Calculated properties

compound	space group	system	theory	remark	result	lab value
Mg3Y3Au2Ga	P-62m	-	r2SCAN	-	density of states within about 0.4 eV of the Fermi level 0.599 states/eV per atom	-
CsSrF3	P4/mbm	neutral Sr vacancy, 30-atom cell	r2SCAN	-	net spin moment of the cell 0.000 μB; largest spin moment on one atom 0.489 μB	-
Rh7Pt2	P-31m	(0001)-oriented surface, 6.6 Å film	PBEsol	-	work function 5.29 eV	-
TiPd2	I4/mmm	-	r2SCAN	-	density of states within about 0.4 eV of the Fermi level 0.594 states/eV per atom	-
Rb3RhH6	Fm-3m	-	PET-OMat-S+D3(BJ) (machine-learned potential)	-	longitudinal speed of sound in a polycrystal 3.578 km/s; transverse speed of sound in a polycrystal 2.095 km/s; elastic Debye temperature 274.1 K	-
NbSi2	P3112	neutral Nb vacancy, 27-atom cell, Si-rich	r2SCAN	-	defect formation energy 2.62 eV	-
BaAu2	I41/amd	(1 1 0)-oriented surface, 6.3 Å film	vdW-DF	doubtful: it includes the strain energy of another functional's geometry	surface energy 0.66 J/m2	-
Mg4Sc5Au	P4/mmm	Mn substitutional on Mg (8-fold site), 1 in 16	PET-OMat-S (machine-learned potential)	-	substitution energy 0.10 eV	-
NaAg2BiBr6	R3	Ca substituting for Na, 1 in 4	PBEsol	-	substitution energy -0.49 eV	-
ZrCoNiZn	F-43m	neutral Co on the Ni site, 32-atom cell, from the pure elements	MACE-MPA-0 (machine-learned potential)	-	defect formation energy 0.23 eV	-
Ga2AlB2As5	Cm	(010) surface, 5.6 Å film	TM	-	ionization energy 5.20 eV	-
TaNb2VN4	P-6m2	(11-20)-oriented surface, 7.2 Å film	PBEsol	doubtful	net moment 0.04 μB/atom	-
TaCrAlC	P63mc	(10-10)-oriented surface, 7.7 Å film	AM05	-	net moment 0.29 μB/atom	-
zinc oxide	I4cm	(1 1 0)-oriented surface, 4.5 Å film	HSE06	-	surface energy 1.08 J/m2	-
LaYBi2	R-3m	(11-20)-oriented surface, 4.5 Å film	r2SCAN	-	electron affinity 3.31 eV	-
Y3Pt2Ni	P21/m	(001) surface, 10.5 Å film	MACE-MPA-0 (machine-learned potential)	-	surface energy 1.14 J/m2	-
α-tungsten diphosphide	-	vanadium substitutional on W, 16.7% V	HSE06	-	density of states within about 0.4 eV of the Fermi level 0.288 states/eV per atom	-
RuIrCu	P4/nmm	(1 0 1)-oriented surface, 10.4 Å film	HISS	-	work function 4.64 eV	-
La6Al7	R-3m	(10-11) surface, 9.9 Å film	HSE06	-	density of states within about 0.2 eV of the Fermi level 0.724 states/eV per atom	-
NaLiTe	Pnma	(0 1 0)-oriented surface, 9.1 Å film	PBEsol	-	electron affinity 2.51 eV	-
Pb3Sn2Se2Te3	R3m	(11-20)-oriented surface, 8.8 Å film	HSEsol	doubtful: it includes the strain energy of another functional's geometry	surface energy 0.29 J/m2	-
Y2HfPt3Si4	P-4m2	neutral interstitial Hf, 30-atom cell, from the pure elements	r2SCAN	-	defect formation energy 3.26 eV	-
BaSn2Ge	I-42m	-	MACE-MPA-0 (machine-learned potential)	-	transverse speed of sound in a polycrystal 1.444 km/s; elastic Debye temperature 155.1 K	-
MnRu5Al10	I4mm	-	PBEsol	-	density 6.392 g/cm³; mean distance to the nearest neighbour 2.544 Å; lattice constant a 4.358 Å; lattice constant c 22.71 Å; mean distance from Mn to its 8 nearest neighbours 2.574 Å; mean distance from Ru to its 8 nearest neighbours 2.571 Å	-
Cd5S3Te2	Imm2	(100) surface, 6.5 Å film	HISS	-	calculated band gap 2.86 eV	CdS0.6Te0.4 (alloy): optical gap = 1.54 eV (film, direct allowed transition, Tauc plot)
Si2Se	-	neutral Se on the Si site (next to 2 Se and 2 Si) in a sheet, 24-atom cell	optPBE-vdW	doubtful	electron affinity 4.86 eV	-
LaCrF6	Fm-3m	neutral Cr on the La site, 32-atom cell	r2SCAN	-	net spin moment of the cell 15 μB; largest spin moment on one atom 2.690 μB	-
LaRhNiSi2	P4/nmm	(1 0 0)-oriented surface, 6.1 Å film	r2SCAN	-	surface energy 1.69 J/m2	-
Y2PtAl6Ge4	R-3m	Si substitutional on Ge (7-fold site), 1 in 16	PBEsol	-	substitution energy 0.21 eV	-
CaYAgS3	P21/m	(010) surface, 7.8 Å film	r2SCAN+SOC	doubtful: it includes the strain energy of another functional's geometry	surface energy 0.77 J/m2	-
cubic zinc nitride	-	In substitutional on Zn, 1 in 24	HSE06	-	calculated widest gap near the Fermi level 0.553 eV; calculated gap between filled and empty levels 0.000 eV	Zn3N2 (Ia-3): optical gap = 1.25 eV (film, optical transmission)
Ag4CuIn	P3m1	neutral missing In atom, 24-atom cell, from the pure elements	optB88-vdW	doubtful: it includes the strain energy of another functional's geometry	defect formation energy -0.83 eV	-